DFT results

InAlO3 (R3c) / DFT (PBE) / calculated smallest direct gap 2.279 eV
CV2 (P-3m1), (0001)-plane biaxial strain: +1.5% / r2SCAN meta-GGA (remark: without LO-TO splitting) / highest zone-center phonon frequency 663 cm-1
BAl2AsSb2 (Cm) / DFT (PBEsol) (remark: doubtful: the gap is so narrow that the bands may be inverted) / hole mass (harmonic mean over directions) 0.183 m_e
Nd3Ni4Ge2Si2 (Immm) / DFT (PBE) / lattice constant a 4.245 Å / lattice constant b 6.663 Å / lattice constant c 13.82 Å
lithium tantalum niobium oxide (Li2TaNbO6) (R-3), +2.4% [1-100] uniaxial strain, lateral dimensions fixed / DFT (PBE) (remark: doubtful) / hole mass (harmonic mean over directions) 1.905 m_e
CuGaSTe (R3m), +2% uniaxial strain parallel to [0001] / PET-MAD-S 1.6 (machine-learned potential) (remark: without LO-TO splitting) / highest zone-center phonon frequency 371 cm-1
TiW (Cmmm), +1.2% shear strain between [010] and [100] / DFT (PBE) / lowest optical phonon at the zone centre (negative if imaginary) 145.5 cm⁻¹
magnesium titanium tin oxide (Mg4TiSnO8) (F-43m), applied [110]–[001] shear of +3% / DFT (PBEsol) / calculated smallest direct gap 2.849 eV
Sn2S3Se (Pm) / HSE06 hybrid DFT / calculated band gap 1.68 eV
intermetallic MnFe7 (Cmmm), under biaxial strain of +1% in the (010) plane, other dimensions fixed / WC / net magnetic moment 2.01 μB/atom
HfGeSi2O8 (I-4m2), (110)-plane biaxial strain: -1% / DFT (PBEsol) / mean electron effective mass 0.39 m_e
NaTlCl3 (Fm-3m) / MACE-MPA-0 (machine-learned potential) (remark: without LO-TO splitting) / highest zone-center phonon frequency 235 cm-1
cadmium tin oxide (CdSnO3) (C2/m) / SCAN / mean electron effective mass 0.17 m_e
PbSnHfZrO6 (F-43m) / MACE-MPA-0 (machine-learned potential) / volume 14.5 Å³/atom
palladium germanide (Pd2Ge) (P6_3/mmc), at p = 6 GPa / WC / calculated band gap 0.00 eV
β-Si3N4, initial structure: P63 / DFT (PBE) (remark: without LO-TO splitting) / highest zone-center phonon frequency 1028 cm-1; vs expt.: highest zone-centre phonon = 1047 cm⁻¹ (Raman)